| Compound | Symmetry | System | Theory | Remark | Result | measured |
|---|---|---|---|---|---|---|
| beta-magnesium arsenide | P-3m1, trigonal | - | r²SCAN | - | bulk elastic modulus 59 GPa | - |
| SnV4O12 (10-2) surface | P-1, triclinic | - | r²SCAN+rVV10 | - | VBM depth below vacuum 7.85 eV | - |
| NaInS2 | R-3m, rhombohedral | - | r²SCAN+rVV10 | - | m_h* along the heaviest direction 5.20 m_e; vertical energy spacing from the valence band edge to the next band below 0.62 eV; closest approach in energy of the top valence band to the next lower band around the VBM 0.00 eV; depth of the highest opposite-spin valence state below the valence band maximum 0.00 eV | - |
| K2MnSe2 (130) surface | Ibam, orthorhombic | - | r²SCAN | - | surface energy per unit area 0.27 J m-2 | - |
| ytterbium(II) bromide (YbBr2) | Pbcn, orthorhombic | - | first-order quasi-harmonic phonons in HSE06 (with r²SCAN's k-mesh correction) | - | quasi-harmonic atomic volume at 300 K (HSE06) 34.78 A^3/atom; fraction of the positive contribution to thermal expansion canceled by modes with negative Grüneisen parameters at 300 K (HSE06) 10 % | YbBr2 (Pnnm): volume 33.46 Å³/atom (diffraction) |
| Na2CuP | Cmcm, orthorhombic | - | r²SCAN | - | volume per atom 19.3 A^3/atom | volume 20.05 Å³/atom (diffraction) |
| Ba3Y2Cu2PtO10 | C2/m, monoclinic | - | r²SCAN+U | - | net spin moment 0.00 μB/atom | - |
| Gd5S7 (20-3) surface | C2/m, monoclinic | - | r²SCAN+rVV10 | - | surface energy per unit area 0.92 J m-2 | - |
| AlCrO3 | R-3, rhombohedral | temperature: 300 | HSE | - | fraction of the scattering of heat-carrying phonons arising from four-phonon (4ph) processes in an HSE06 Boltzmann transport calculation at 300 K 2.1 %; cutoff MFP giving half of the total lattice thermal conductivity at 300 K by the BTE with the HSE06 hybrid functional 75.4 nm | - |
| MgZn2Te3 | Cc | - | AMSET without the carriers' screening of phonons (r²SCAN's bands fitted to HSE06's, with spin-orbit coupling) | - | thermoelectric power from AMSET for 10¹⁹ electrons/cm³ at 900 K -212 μV K⁻¹; 1/τ_POP (electrons, pure crystal, 900 K) 84.0 per ps; relative contribution of polar optical phonons to electron scattering in the pure crystal at 900 K 92 % | - |
| chalcopyrite ZnGeP2 | I-42d | - | a thermal average over PBEsol's bands (fitted to HSE06's, with spin-orbit coupling) | - | valence-band conductivity effective mass based on HSE06 bands 0.448 m_e | - |
| ZrTa3N4 (310) surface | Pm-3m, cubic | - | r²SCAN | perhaps lowered by a distortion | surface energy per unit area 1.61 J m-2 | - |